Calculated properties

compound & functional & V/N [Å³ per atom] & lab value \\
\hline
δ-hafnium mononitride & optB88-vdW & 11.6 & volume = 11.53 Å³/atom (diffraction) \\